Q: What does r2SCAN meta-GGA give for the (100) surface of Sr2Si5N8 [Pmn21]?
A: The γ_surf is 2.0 J/m2.

Task: estimate the Boltzmann equation in r2SCAN result for Be₄Se₅Zn [#160] (temperature: 300, grain: 20).
Answer: Tr(κL)/3 at 300 K from DFT (r2SCAN) and the Boltzmann transport equation 29.18 W/(m·K), lowest directional κL at 300 K (r2SCAN, phonon BTE) 16.17 W/(m·K), r2SCAN Boltzmann-transport lattice thermal conductivity anisotropy (highest/lowest direction) at 300 K 2.21, ⟨Γ/ω⟩ (phonon BTE, r2SCAN, 300 K) 0.43 %, off-diagonal share of the lattice thermal conductivity at 300 K from r2SCAN Boltzmann transport 0.39 % and r²SCAN κl,avg at T = 300 K and grain size d = 20 nm 6.2 W/(m·K)

Q: What does HSEsol give for AuKS [#37]?
A: The E_f is -0.8 eV atom⁻¹.

Task: estimate the r2SCAN meta-GGA result for Co₄InSc(100) surface [#216].
Answer: work function Φ 3.3 eV

Task: estimate the HSE06 hybrid DFT result for Si5C6 [R-3c].
Answer: E_f 0.2 eV atom⁻¹

Task: estimate the r2SCAN+rVV10 result for As2S3 [Pna21].
Answer: incompressibility 16 GPa
In experiments on As2S3 (monoclinic alpha (orpiment), P21/c), the bulk modulus is 13.3 GPa (300 K, high-pressure powder XRD).

Task: estimate the an optimally tuned hybrid (PBE-based, with a spin-orbit correction) result for Ga₂GeS [#122].
Answer: calculated lowest direct band gap minus fundamental band gap from the optimally tuned hybrid 0.00 eV

Q: What does r2SCAN+rVV10 give for HgMgSb₄ [#22]?
A: The volume per atom is 31 A^3/atom.

Task: estimate the r2SCAN+rVV10 result for GeHfS₃(112̄3) surface [#161].
Answer: γ_surf 0.6 J/m2

Task: estimate the Boltzmann equation in r2SCAN, with Li's mass set to 1 result for AlLaLiO₆Sb [#149] (temperature: 300, grain: 20, mass of: Li, mass: 1.0).
Answer: κl,avg (300 K, BTE, r2SCAN, mass of one element modified) 4.88 W/(m·K), largest principal value of the r2SCAN BTE lattice thermal conductivity tensor at 300 K with the mass of one element artificially altered 5.16 W/(m·K), lowest directional κL at 300 K (r2SCAN, phonon BTE, mass of one element altered) 4.73 W/(m·K), lattice thermal conductivity anisotropy κ_max/κ_min at 300 K with one element's mass changed (BTE, r2SCAN) 1.09, isotopically pure average lattice thermal conductivity at 300 K (r2SCAN, BTE, one element's mass changed) 4.88 W/(m·K) and r²SCAN BTE mode-averaged phonon linewidth normalized by frequency at 300 K with mass substitution on one element 2.05 %

Q: What does r2SCAN meta-GGA give for GaPt₇(110) surface [#225]?
A: The γ_surf is 1.8 J/m2.

Task: estimate the r2SCAN meta-GGA result for Bi₃Ca₂Na₂ [#199].
Answer: width of the energy window where the principal components of Re ε differ in sign 0.00 eV, metric chroma (C*) 24, CIE L* 55, CIELAB a* 24, color coordinate b* -4 and minimum principal-axis plasma energy ħω_p,min 1.86 eV

Task: estimate the r2SCAN+U result for TiV2O7 [C2].
Answer: incompressibility 53 GPa

Q: What does r2SCAN meta-GGA give for N₅O₂Sc₇ [#166]?
A: The minimum principal-axis plasma energy ħω_p,min is 2.70 eV, the ωp,mid/ωp,max (principal values) is 1, the flat-surface absorptance averaged over the solar spectrum is 47 %, the visible light transmission (VLT) at 10 nm film thickness is 93 %, the localized surface plasmon resonance quality factor −ε1/ε2 at 633 nm is 0.73 and the reflectivity R(λ = 633 nm) is 34 %.

Q: What does r2SCAN+rVV10 give for wurtzite MgTe?
A: The mass per unit volume is 3.77 g/cm^3, the E_compound − E_competing phases is -493 meV/atom and the cohesion energy is 3.19 eV atom⁻¹.
Experiment gives it a density of 3.85 g/cm³ (wurtzite). Experiment gives MgTe (phase not stated) a cohesive energy of 2.86 eV per atom (four-coordinate structure).

Q: What does r2SCAN+U give for the (11-21) surface of WO3 [P63]?
A: The γ_surf is 0.7 J/m2.

Task: estimate the r2SCAN meta-GGA result for Cl₂OSb [#70].
Answer: r2SCAN-calculated ε_inf 5.41

Q: What does r2SCAN+rVV10 give for BiSe₃Te(001) surface [#11] (remark: perhaps lowered by a distortion)?
A: The γ_surf is 0.2 J/m2.

Task: estimate the HSE06 hybrid DFT result for Sb₂SeZn [#160].
Answer: E_f -0.3 eV atom⁻¹

Q: What does r2SCAN meta-GGA give for Dy₃Ge₄La₂ [#14]?
A: The r2SCAN electron-phonon resistivity at 300 K in the lowest-resistivity direction is 180.53 μΩ·cm.

Q: What does r2SCAN+rVV10 give for the (311) surface of (BF3)(PF3) [P213] (remark: perhaps lowered by a distortion)?
A: The γ_surf is 0.0 J/m2.

Task: estimate the r2SCAN, Reuss's bound at 300 K result for HfO₆Ta₃ [#148].
Answer: Reuss bulk modulus KR at 300 K (r2SCAN) 154.5 GPa

Q: What does r2SCAN+U give for CoKMn₂O₆ [#162]?
A: The mass per unit volume is 3.77 g/cm^3 and the E_compound − E_competing phases is -46 meV/atom.

Q: What does r2SCAN meta-GGA give for BiMn [#194]?
A: The mass per unit volume is 8.91 g/cm^3, the E_compound − E_competing phases is 42 meV/atom, the cohesion energy is 2.76 eV atom⁻¹ and the DOS at EF is 0.26 per eV per atom.
Experimentally, BiMn (low-temperature phase (LTP), P63/mmc) has a density of 9.013 g/cm³ (calculated from unit cell).